DFT results

According to DFT (LDA), the (10-10) facet of WZ AlAs (10.4 Å slab) has a specific surface energy of 0.79 J m-2.
At the optB88-vdW level, a neutral N vacancy (next to 4 Hf and 2 Ti) in HfTiN (Cmmm) (24-atom cell, from the pure elements) (remark: doubtful: it includes the strain energy of another functional's geometry) shows a defect formation energy of 4.61 eV.
Experiment gives NbLiO2 (P63/mmc) a = 2.9, c = 10.46 Å (experimental value quoted from earlier work). According to DFT-r2SCAN, hexagonal NbLiO2 (P6_3/mmc, no. 194) has a lattice parameter a of 2.903 Å and a c of 10.42 Å.
According to DFT-r2SCAN, the (100) facet of orthorhombic WTiO5 (Pmn2_1, no. 31) (3.8 Å slab) has an ionization potential of 7.29 eV.